DFT results

Crystal; Symmetry; System; Functional; Remark; Enthalpy of formation [eV/atom]; observed
SnGeSb4Te6Se2; -; ultrathin sheet; GGA-PBE; doubtful: it includes the strain energy of another functional's geometry; -0.15; -
Mg2Ge3O8; C2/m; -; GGA-PBEsol; -; -2.11; -
TiSiC2; P63mc; -; GGA-PBEsol; doubtful: it includes the strain energy of another functional's geometry; -0.09; -
SnPtS4; P2/m; ultrathin sheet, thickness 1 layer; SevenNet-l3i5+D3(BJ) (machine-learned potential); -; -0.38; -
InGaSSe; R3m; ultrathin sheet, thickness 1 layer; SevenNet-0+D3(BJ) (machine-learned potential); -; -0.50; -
TaNbC2; Pm; -; GGA-PBE; -; -0.16; -
Sc2Ge2Se3S2; P-3m1; -; rVV10; -; -1.10; -
Cs6OBr4; R-3c; -; SevenNet-0 (machine-learned potential); -; -1.67; -
PbFCl; P6_3/mmc; -; SevenNet-l3i5 (machine-learned potential); -; -1.77; PbFCl (P4/nmm): formation enthalpy = -534.7 kJ/mol (298 K)
Sr2HfTiO6; P4/mmm; -; GGA-PBEsol; -; -3.34; -
orthorhombic platinum silicide; Pnma; -; GGA-PBE; -; -0.67; formation enthalpy = -120 kJ/mol (298.15 K)
Hf2ZrC3; P-3m1; -; optB88-vdW; doubtful: it includes the strain energy of another functional's geometry; -1.13; -